DFT results

PbMg3Ti4O12 in R-3 | DFT-r2SCAN | bulk modulus K: 54 GPa
YIn2(PO4)3 in Imma | DFT-r2SCAN | bulk modulus K: 155 GPa
chalcopyrite-ordered GaSb0.5As0.5 | r2SCAN+rVV10 | bulk modulus K: 64 GPa
Hf3Be5Tl in R-3m | r2SCAN+rVV10 | bulk modulus K: 105 GPa
Ta2NbW5Os in C2/m | DFT-r2SCAN | bulk modulus K: 286 GPa
H-LaBO3 | DFT-r2SCAN | bulk modulus K: 111 GPa
BaSr8Mo3O18 in P1 | DFT-r2SCAN | bulk modulus K: 100 GPa
Ta2WC3 in P63mc | DFT-r2SCAN | bulk modulus K: 354 GPa
In2SbS2 in P-3m1 | r2SCAN+rVV10 | bulk modulus K: 28 GPa
Re25Ga4 in I-43m | DFT-r2SCAN | bulk modulus K: 329 GPa
ZrTa2C3 in Immm | DFT-r2SCAN | bulk modulus K: 302 GPa
Sr3PtBO2N in P4/nmm | r2SCAN+rVV10 | bulk modulus K: 112 GPa
ordered Ta7Te3.5Se9.5 in P1 | DFT-r2SCAN | bulk modulus K: 55 GPa
NiCu2Ag3Al2 in P4/nmm | DFT-r2SCAN | bulk modulus K: 129 GPa
ordered In0.5Ga0.5Te in Pbca | r2SCAN+rVV10 | bulk modulus K: 24 GPa
RbHf2S4 in P21/m | DFT-r2SCAN | bulk modulus K: 40 GPa
PdSnTe3 in Pnma | r2SCAN+rVV10 | bulk modulus K: 35 GPa
Ru2VGe in Fm-3m | r2SCAN+rVV10 | bulk modulus K: 266 GPa
B2AsP in Pmc21 | r2SCAN+rVV10 | bulk modulus K: 157 GPa
La2BeB7 in Pnma | r2SCAN+rVV10 | bulk modulus K: 147 GPa
Ti2CrTc3 in Cmmm | DFT-r2SCAN | bulk modulus K: 227 GPa
Li3B2N2 in Immm | r2SCAN+rVV10 | bulk modulus K: 129 GPa
HgCdTeS in R3m | r2SCAN+rVV10 | bulk modulus K: 50 GPa
Y2RhGe6 in Cmce | DFT-r2SCAN | bulk modulus K: 100 GPa
Os5Pd2 in R-3m | DFT-r2SCAN | bulk modulus K: 326 GPa
Mg26O25 in R-3 | DFT-r2SCAN | bulk modulus K: 159 GPa
HfMo2O8 in P63/m | DFT-r2SCAN | bulk modulus K: 14 GPa
NaBa3CaSiS4 in I-4 | DFT-r2SCAN | bulk modulus K: 39 GPa
Sc2TiC2Bi2 in R-3m | r2SCAN+D4 | bulk modulus K: 66 GPa
NaTi2Nb2N5 in C2/m | DFT-r2SCAN | bulk modulus K: 268 GPa
LiCoP in P-62m | r2SCAN+rVV10 | bulk modulus K: 137 GPa
As2Te3 in C2 | r2SCAN+rVV10 | bulk modulus K: 17 GPa; vs lab value: As2Te3 (C2/m): bulk modulus = 24 GPa (powder, high-pressure X-ray diffraction)